At the r²SCAN level, Y$_2$CoIrB$_2$N$_2$ (P$\bar{4}$m2, #115) shows a magnitude of e²qQ/h at the B site of 0.815 MHz, a position of the highest-frequency peak in the boron NQR spectrum of 0.428 MHz and an asymmetry parameter η of the N EFG tensor of 0.36.
According to HSE06 + spin-orbit coupling, the interface of AlAs with InAlP (43.75% In), strained to GaAs (001) has a CBO (In$_{0.4375}$Al$_{0.5625}$P − AlAs) of 0.023 eV.
According to r²SCAN+rVV10, I41md TaP(001) on Pnma Ca2SiO4(100) (remark: this method failed a lab check: work of separation) has a work of interfacial separation of 0.43 J m-2.
According to GW (G₀W₀@r²SCAN), sulvanite Cu3NbSe4 (P-43m) has a calculated E$_g$ (direct) of 2.77 eV, a calculated band gap including spin-orbit coupling of 2.31 eV and a calculated smallest same-k valence-to-conduction gap with SOC of 2.74 eV. Experiment gives Cu3NbSe4 (P-43m) a smallest direct gap of 2.45 eV (powder, optical absorption) and a band gap of 2.14 eV (powder, optical absorption).
At the HSE06 + spin-orbit coupling level, Ag$_3$SbSe$_4$ (I$\bar{4}$2m, #121) shows an intrinsic σ/τ at 300 K of 0.00020 ×10¹⁸ per Ω m s, an intrinsic σ/τ at 600 K of 0.045 ×10¹⁸ per Ω m s and an intrinsic σ/τ at 900 K of 0.34 ×10¹⁸ per Ω m s.
According to r²SCAN, YSc$_2$Au$_4$Zn (R$\bar{3}$m, #166) has a modulus of rigidity (G) of 16.7 GPa, a Young's modulus of 47.2 GPa and an elastic anisotropy (universal index) of 11.
At the HSE06 + spin-orbit coupling level, holes in Ca3(BO3)P (P63/mmc) shows an absolute Seebeck coefficient S(T = 600 K) at doping level N = 1e+18 cm⁻³ of 832 uV/K, an absolute Seebeck coefficient S(T = 600 K) at doping level N = 1e+19 cm⁻³ of 634 uV/K, an absolute Seebeck coefficient S(T = 600 K) at doping level N = 1e+20 cm⁻³ of 435 uV/K and an absolute Seebeck coefficient S(T = 600 K) at doping level N = 1e+21 cm⁻³ of 237 uV/K.
According to r²SCAN+rVV10 with HSE06 band edges, Pna21 MgSiN2(010) on P3221 SiO2(10-10) has a VBO (MgSiN$_2$ − SiO$_2$) of 2.73 eV and a CBO (MgSiN$_2$ − SiO$_2$) of 0.45 eV.
At the r²SCAN + spin-orbit coupling level, MnTiSe3 (C2/m) shows a m$_L$(Mn) with the spin axis along [1 0 −0.69] of 0.017 Bohr magnetons and a Mn orbital moment for magnetization along the b axis of 0.013 Bohr magnetons.
According to DD-RSH-CAM, a Sb-for-Sn substitution (SbSn) in pyrochlore Lu$_2$Sn$_2$O$_7$ has an E(1+/1-) - E$_{VBM}$ of 4.87 eV and an E$_{CBM}$ - E(1+/1-) of 0.77 eV.
According to HSE, Rb$_3$Ag$_2$CrF$_9$ (P$\bar{3}$m1, #164) has a calculated E$_{gap}$ of 0.22 eV.
According to r²SCAN + spin-orbit coupling, ScRu$_4$ZnGa$_2$ (P4/mmm, #123) has an anisotropy constant K of 0.012 MJ/m³ and a magneto-crystalline anisotropy energy E$_{MCA}$ of 0.0021 meV per magnetic atom.